At the PBEsol level, Au3ZnAl2 (P4/mmm) (fixed Ni3ZnAl2 cell) shows a resistivity ρ at 300 K of 6.3 μΩ·cm.

At the PBEsol level, Sc3Zn2Cd (P4/mmm) (on the lattice of Sc3Zn2In) shows a resistivity ρ at 300 K of 34.7 μΩ·cm.

At the r²SCAN level, ZrVNb2N4 (Pmm2) shows a resistivity ρ at 300 K of 60.1 μΩ·cm.

According to r²SCAN, LaGaGe (P6/mmm) has a resistivity ρ at 300 K of 59.7 μΩ·cm.

At the PBEsol level, Al2In (Pmmn) shows a resistivity ρ at 300 K of 7.8 μΩ·cm.

At the PBEsol level, TaNbV2C2 (P3m1) shows a resistivity ρ at 300 K of 33.9 μΩ·cm.

According to r²SCAN, Zr2AuB2 (Cmmm) (on the lattice of Ti2AuB2) has a resistivity ρ at 300 K of 13.7 μΩ·cm.

At the PBEsol level, TaW2 (Cmme) shows a resistivity ρ at 300 K of 6.7 μΩ·cm.

According to PBEsol, Lu2CuAl3 (Cm) has a resistivity ρ at 300 K of 36.3 μΩ·cm.

According to PBEsol, NbP (Pnma) (on the lattice of WP) has a resistivity ρ at 300 K of 37.8 μΩ·cm. In experiments on unstrained NbP (non-centrosymmetric tetragonal, I41md), the resistivity is 33 μΩ cm (single crystal, 300 K, electrical transport).

At the r²SCAN level, Sr2LaCu (P4mm) (fixed Ca2LaCu cell) (remark: doubtful) shows a resistivity ρ at 300 K of 168.0 μΩ·cm.

At the r²SCAN level, Zr4CuGa (I422) shows a resistivity ρ at 300 K of 98.8 μΩ·cm.

According to PBEsol, MgCaScIn (F-43m) has a resistivity ρ at 300 K of 24.0 μΩ·cm.

According to r²SCAN, Mo5W (P4/mmm) (fixed Ta5W cell) has a resistivity ρ at 300 K of 10.8 μΩ·cm.

According to PBEsol, BaCu2Si (R-3m) has a resistivity ρ at 300 K of 28.2 μΩ·cm.

At the PBEsol level, Mg6Cu2Pd (P-3m1) shows a resistivity ρ at 300 K of 6.3 μΩ·cm.